Formula	Symmetry	System	lab value	Functional	Remark	Result
CsAcTa2O7	P4/mmm	-	-	r2SCAN	-	modulus of rigidity 48 GPa; Young's modulus E 121 GPa
fluorite zirconium dioxide	-	-	density = 5.89 g/cm³ (cubic, single crystal, synthetic gem cubic zirconia); ZrO2 (phase not stated): cohesive energy = 7.573 eV per atom (heats of formation)	r2SCAN	-	mass per unit volume 6.21 g/cm³; ΔE vs. competing phases 56 meV/atom; cohesive energy (E<sub>coh</sub>) 7.46 eV/atom
Zr<sub>3</sub>Sb	P4<sub>2</sub>/n, no. 86	-	-	PBEsol	-	B<sub>0</sub> 116 GPa
CuAlSi2N4	Pc	-	-	HSE06	-	computed band-gap energy 3.86 eV
YAlBr<sub>6</sub>	P-1, no. 2	-	-	r2SCAN	-	enthalpy of formation -1.70 eV/atom
Y<sub>5</sub>Al<sub>12</sub>GeN<sub>18</sub>	Pm, no. 6	no spin	-	r²SCANh	-	enthalpy of formation -1.53 eV/atom
Zr<sub>3</sub>NbMoMnGe<sub>3</sub>	Immm, no. 71	-	-	r2SCAN	-	modulus of rigidity 73 GPa; Young's modulus E 188 GPa
TiNb<sub>15</sub>Co<sub>16</sub>Ge<sub>12</sub>Si<sub>4</sub>	Pm, no. 6	(010) surface plane	-	r2SCAN	-	surface energy 2.50 J/m²
TiCu<sub>2</sub>Al<sub>2</sub>Si<sub>3</sub>P<sub>8</sub>	P-4, no. 81	-	-	r2SCAN	-	magnetic moment 0.00 Bohr magnetons per atom
Mn<sub>2</sub>GeO<sub>6</sub>	Cmmm, no. 65	(100) surface plane	-	PET-MAD, on structures that it relaxed and DFT didn't	on (100), nearest to Mn and O	ΔE‡(H<sub>2</sub>O* dissociation, MLIP//MLIP) 0.50 eV; E<sub>TS</sub> for H<sub>2</sub>O dissociation (relaxed and evaluated with an ML potential) -0.80 eV; MLIP energy of adjacent coadsorbed H<sub>2</sub>O fragments (MLIP-relaxed structures) -1.04 eV
HfTi<sub>2</sub>TaAu<sub>2</sub>N<sub>2</sub>	P2<sub>1</sub>/m, no. 11	(001) surface plane	-	r2SCAN	-	surface energy 1.06 J/m²
Mg<sub>5</sub>Bi<sub>2</sub>Se<sub>2</sub>	I-42d, no. 122	(101) surface plane	-	r²SCAN+rVV10	-	surface energy 0.71 J/m²
ZrSn<sub>3</sub>O<sub>8</sub>	P2/m, no. 10	-	-	r2SCAN	-	mean atomic volume 12.3 Å³/atom
LaSb3O6(PO4)2	R-3m	-	-	a fit to the RPA's screening (on r²SCAN's bands)	-	inverse range of the dielectric screening 1.36 Å⁻¹
W<sub>2</sub>IrN	P-6m2, no. 187	(20-21) surface plane	-	r2SCAN	-	surface energy 3.21 J/m²
Nb6O	C2/m	-	-	PBEsol	-	modulus of rigidity 68 GPa; Young's modulus E 183 GPa
BiCdSbO<sub>6</sub>	P312, no. 149	-	-	r2SCAN	-	enthalpy of formation -1.25 eV/atom
ScNbFeAl<sub>3</sub>	Cm, no. 8	-	-	r2SCAN	-	modulus of rigidity 94 GPa; Young's modulus E 226 GPa
Mg2RuCl6	C2/m	-	-	r²SCANh	-	computed lowest direct bandgap 3.27 eV; computed band-gap energy (incl. SOC) 3.22 eV; mass per unit volume 2.99 g/cm³; ΔE vs. competing phases 15 meV/atom
NdNiGe	Pnma, no. 62	-	-	r2SCAN	-	enthalpy of formation -0.72 eV/atom
Mn<sub>2</sub>Fe<sub>6</sub>GeAs<sub>7</sub>	Pm, no. 6	-	-	r2SCAN	-	modulus of rigidity 66 GPa; Young's modulus E 155 GPa
stannic oxide	Pbcn, no. 60	-	SnO2 (P42/mnm): volume = 11.92 Å³/atom (diffraction)	r²SCAN+rVV10	-	mean atomic volume 11.9 Å³/atom
Nb2S	P4/nmm	-	-	PBEsol	-	mass per unit volume 7.29 g/cm³; ΔE vs. competing phases 68 meV/atom; N(E<sub>F</sub>) 0.67 per eV per atom
thortveitite-type magnesium pyroarsenate	-	-	-	r2SCAN	-	enthalpy of formation -2.05 eV/atom